Computed values

r²SCAN gives ordered Cd0.5Mg0.5S0.5Se0.5 [Pmm2, No. 25] a cell volume per atom of 25.7 A^3/atom.

r²SCAN predicts that ordered In0.25Al0.75P0.75As0.25 [Amm2, No. 38] (at a pressure of 0.5 GPa) has a cell volume per atom of 22.1 A^3/atom.

HSE gives Mo6GeSi [Pm-3] a cell volume per atom of 14.6 A^3/atom.

GGA-PBEsol predicts that SrTiO3 [R-3] has a cell volume per atom of 13.0 A^3/atom. In the lab, SrTiO3 (Pm-3m) shows a volume of 11.91 Å³/atom (diffraction).

PET-OMat-S (machine-learned potential) gives ordered SnS1.5Se0.25Te0.25 [R3m, No. 160] a cell volume per atom of 26.0 A^3/atom.

HSE gives Co3Ru2 [C2/m, No. 12] (remark: doubtful) a cell volume per atom of 12.8 A^3/atom.

AM05+U predicts that CdCo2O3 [P3m1] (remark: not the ground state) has a cell volume per atom of 13.1 A^3/atom.

GGA-PBEsol gives W2CSi [Imm2, No. 44] a cell volume per atom of 12.6 A^3/atom.